A neutral Ga vacancy (site 3 of 3) in Ga3Al2N2As3 [Cm] (40-atom cell) was studied in HSE06, where its theoretical maximum gap around the Fermi energy equals 0.377 eV and its theoretical E_gap (HOMO-LUMO) equals 0.000 eV.
Within B3LYP, Ba2BiTaO6 [C2/m] is found to have a theoretical maximum gap around the Fermi energy of 3.986 eV and a theoretical E_gap (HOMO-LUMO) of 3.986 eV. Experimentally, Ba2BiTaO6 (R-3) has a band gap of 3.2 eV (film, 40 nm, optical absorption).
Within r²SCAN+rVV10, the S_Cl defect (site 2 of 2) in Na2CaPbCl6 [R3] (1 in 18) is found to have a net spin magnetic moment per cell of 1 μB and a maximum local spin moment of 0.750 μB.
Within r2SCAN, Rb6Zr3S2F16 [P1] (close pair) (remark: doubtful: it includes the strain energy of another functional's geometry) is found to have a pairwise interaction energy ΔE_int (positive = repulsive) of -2.808 eV.